{"compound": "CuGaPCl", "space_group": "R3m", "system": "+4.5% uniaxial strain along [0001]", "method": "DFT-HSE06", "theoretical energy band gap [eV]": 2.3}
{"compound": "cubic BaTiO₃", "system": "under +0.75% shear between [110] and [001]", "method": "DFT-PBEsol", "remark": "doubtful", "lowest Γ-point phonon frequency excluding acoustic modes (imaginary reported as negative) [cm⁻¹]": -179.1}
{"compound": "TiSnS₃Te", "space_group": "P3m1", "system": "+1% biaxial strain parallel to (0001)", "method": "DFT (LDA)", "theoretical energy band gap [eV]": 0.0}
{"compound": "Ba₄BiSb", "space_group": "I4mm", "system": "-1% biaxial strain parallel to (001)", "method": "DFT-PBEsol", "remark": "doubtful", "DOS near EF (about ±0.2 eV) [states/eV per atom]": 0.702}
{"compound": "ordered Sn₀.₅Ge₀.₅Se₂", "space_group": "I4̄", "system": "+1.5% biaxial strain parallel to (001)", "method": "WC", "remark": "doubtful: it relaxed to a cell whose proportions differ from the given one's by over 8%", "conduction-band effective mass [m₀]": 0.19}
{"compound": "SnO₂", "space_group": "P6₂22", "method": "PBE+D3(BJ)", "remark": "doubtful", "hole eff. mass (directional harmonic avg.) [m₀]": 6.477}
{"compound": "Pb₃SSe₂", "space_group": "Immm", "method": "DFT-PBEsol", "theoretical energy band gap [eV]": 0.4}
{"compound": "Ti2Ni2Cu2Al9", "space_group": "P3m1", "system": "+3.38% shear strain between [0001] and [11-20]", "method": "EAM (force field)", "total energy per atom referenced to zero strain [meV per atom]": 0.568, "stress in shear [GPa]": 0.333}
{"compound": "cubic ZrN", "measured": "C44 = 138 GPa (295 K, neutron scattering)", "method": "DFT-PBEsol", "elastic stiffness coefficient c44 [GPa]": 129.0}
{"compound": "ordered Al₂P₀.₅Sb₀.₅Bi", "space_group": "Pmm2", "method": "DFT-PBEsol", "incompressibility [GPa]": 54}
{"compound": "Ag3Cu5O4", "space_group": "Cm", "method": "DFT-PBEsol", "remark": "doubtful: the k-points may have missed a band edge, or a crossing of bands", "conduction-band effective mass [m₀]": 0.99}
{"compound": "MnPdTe2", "space_group": "P-3m1", "system": "-0.5% uniaxial strain along [0001]", "method": "DFT-PBEsol", "DOS near EF (about ±0.2 eV) [states/eV per atom]": 0.533, "spin polarization near the Fermi level [%]": 11.88, "largest on-site spin moment [μB]": 3.495, "total energy per atom referenced to zero strain [meV per atom]": 0.102, "applied uniaxial stress (σ > 0 for tension) [GPa]": -0.319}
{"compound": "PbTiO₃", "space_group": "Pm3̄m", "system": "same cell size and shape as PbZrO₃", "method": "PBE0", "theoretical energy band gap [eV]": 3.5}
{"compound": "NaYIr5Ag5", "space_group": "Cmm2", "method": "PBE+rVV10L", "DOS near EF (about ±0.4 eV) [states/eV per atom]": 0.633}
{"compound": "Ga₆PAs₅", "space_group": "P3m1", "system": "+2.4% biaxial (101̄0) strain at constant perpendicular cell length", "method": "PET-OMAD-S+D3(BJ) (machine-learned potential)", "total energy per atom referenced to zero strain [meV per atom]": 12.64, "average in-plane stress (tensile positive) [GPa]": 3.724}
{"compound": "LaBi₂", "space_group": "Cmmm", "method": "DFT-PBEsol", "formation energy [eV/atom]": -0.8}